First-principles data

## ordered MnP0.5As0.5 (Pmn2_1, no. 31)
MACE-MPA-0 (machine-learned potential) results
Voigt–Reuss–Hill shear modulus: 97.83 GPa
Hill Young's modulus E_H: 228.5 GPa

## Pt2CuAl6 (I4/mmm), +0.75% biaxial strain in the (001) plane
PBE results
calculated E_g: 0.00 eV

## In4Ga4SSe7 (P3m1, no. 156), (0001)-plane biaxial strain: -0.75%
HSE06@PBE results
calculated minimum direct band gap: 1.346 eV

## NbC (P63mc)
r2SCAN results
mass per unit volume: 6.190 g/cc
mean nearest-neighbour distance: 2.082 Å
unit-cell edge length a: 3.434 Å
length of lattice vector c: 22.05 Å
mean distance d_avg of the 4 nearest atoms from the Nb site: 2.091 Å
experiment: NbC (face-centred cubic, Fm-3m): density = 7.82 g/cm³

## YAlGe (Cmcm)
PBEsol results
heat of formation: -0.73 eV/atom

## CdI2-type magnesium chloride, +1.5% (0001) biaxial strain, out-of-plane dimension fixed
LDA results
electron effective mass: 0.35 m₀

## CuP2 (P21/c), +1% biaxial strain in the (010) plane
HSE06 results
calculated E_g: 1.49 eV
experiment: unstrained CuP2 (P21/c): band gap = 1.55 eV (optical absorption edge at room temperature)

## SrNbO3 (I4/mcm), at 2.5 GPa
PBEsol results
D(E) averaged from about 0.2 eV below to about 0.2 eV above E_F: 0.243 states/eV per atom

## wurtzite indium antimonide
B3LYP results
calculated minimum direct band gap: 0.405 eV
experiment: InSb (ZnS type, F-43m): band gap = 0.17 eV (298 K)

## HfSn3O8 (P-4m2, no. 115)
PBEsol results
mass per unit volume: 8.121 g/cc
mean nearest-neighbour distance: 2.037 Å
unit-cell edge length a: 3.561 Å
length of lattice vector c: 10.69 Å
mean distance d_avg of the 4 nearest atoms from the Sn site: 2.041 Å

## MnCo2NiB4 (Pm, no. 6)
PBEsol results
mean distance d_avg of the 7 nearest atoms from the Mn site: 2.112 Å

## GaTiTaO6 (P4_2nm, no. 102), pressurized to 2.5 GPa
PBE results
electron effective mass: 1.03 m₀

## Fe2CoPt (Amm2), +3% uniaxial strain along [001]
PBE results
unit-cell edge length a: 6.973 Å
b lattice parameter: 3.837 Å
length of lattice vector c: 11.54 Å
mass per unit volume: 11.80 g/cc
mean nearest-neighbour distance: 2.534 Å
smallest first-neighbour distance of cobalt: 2.480 Å

## fluorite titanium dioxide
SevenNet-0 (machine-learned potential) results
compression modulus: 264 GPa
experiment: TiO2 (phase not stated): bulk modulus = 203 GPa (isothermal, Birch-Murnaghan fit with K' fixed at 4.0, static compression X-ray diffraction)

## In3Te4 (R-3m, no. 166), (0001)-plane biaxial strain: +0.8%
LDA results
mean atomic volume: 29.8 A^3/atom

## cubic perovskite lead metastannate
PBEsol results
Hill-averaged Poisson ratio: 0.265
polycrystalline longitudinal sound velocity: 5.429 km s⁻¹
aggregate shear-wave velocity V_S: 3.068 km s⁻¹
θ_D^el: 423.0 K